We ran r2SCAN on MgAu3Zn4 (C2/m) and found that its a-axis length is 17.24 Å, its b lattice parameter is 3.612 Å, its c-axis length is 4.158 Å, its density is 11.57 g/cc, its avg. NN distance rNN is 2.704 Å and its lattice parameter β (conventional cell) is 103.6 °.
When Pt substituting for Pd in a sheet of PdF4 (1 in 4) is calculated with r2SCAN, the a-axis length is 4.670 Å, the b lattice parameter is 5.399 Å, the thickness excluding van der Waals radii is 3.076 Å, the average bond length at the dopant site (6 nearest neighbors) is 1.932 Å and the change in the in-plane area per atom is 0.305 %.
We ran r2SCAN on NaZr2AsTe2 (R-3m) and found that its a-axis length is 4.020 Å and its c-axis length is 32.51 Å.
When HfTi3Cu2 (P4mm) is calculated with r2SCAN, the a-axis length is 3.002 Å, the c-axis length is 10.67 Å, the density is 7.759 g/cc, the avg. NN distance rNN is 2.704 Å and the shortest interatomic contact is 2.647 Å.
When a tin-for-arsenic substitution (site 4 of 4) in In3GaAs4 (Pm) (1/16 substitution) is calculated with r2SCAN, the a-axis length is 7.024 Å, the b lattice parameter is 4.209 Å, the c-axis length is 7.405 Å, the average bond length at the dopant site (4 nearest neighbors) is 2.720 Å and the volume change per atom is 1.378 %.
When NaPt3O4 (Pm-3n) is calculated with r2SCAN, the a-axis length is 5.700 Å. In the lab, NaPt3O4 (Pm-3n) shows a = 5.689 Å (diffraction).
When Mo substituting for Mn in Mn2Pd6Sn (P-1) (1 in 8) is calculated with PBEsol, the a-axis length is 4.700 Å, the b lattice parameter is 4.832 Å, the c-axis length is 6.249 Å, the average bond length at the dopant site (12 nearest neighbors) is 2.745 Å and the volume change per atom is 0.004 %.
We ran r2SCAN on Ga substituting for Bi in Y2BiO2 (I4/mmm) (1 in 5) and found that its a-axis length is 3.843 Å, its c-axis length is 13.64 Å, its average bond length at the dopant site (20 nearest neighbors) is 3.746 Å and its volume change per atom is -0.219 %.
We ran r2SCAN on Cd3HgS3Se (Amm2) and found that its a-axis length is 4.214 Å, its b lattice parameter is 8.421 Å and its c-axis length is 11.89 Å.
When NbO2 (P21/c) is calculated with r2SCAN, the a-axis length is 5.690 Å, the b lattice parameter is 4.844 Å, the c-axis length is 5.701 Å, the density is 5.900 g/cc, the avg. NN distance rNN is 1.952 Å and the lattice parameter β (conventional cell) is 116.5 °. In experiments on NbO2 (I41/a), the density is 5.9 g/cm³ (X-ray).
When Fe3PtPd2Ni2 (Cm) is calculated with PBEsol, the a-axis length is 5.196 Å, the b lattice parameter is 14.76 Å and the c-axis length is 2.632 Å.
When C substituting for P (site 1 of 4) in In2PAs (R3m) (1 in 12) is calculated with r2SCAN, the a-axis length is 4.218 Å, the c-axis length is 82.91 Å, the average bond length at the dopant site (4 nearest neighbors) is 2.240 Å and the volume change per atom is -1.782 %.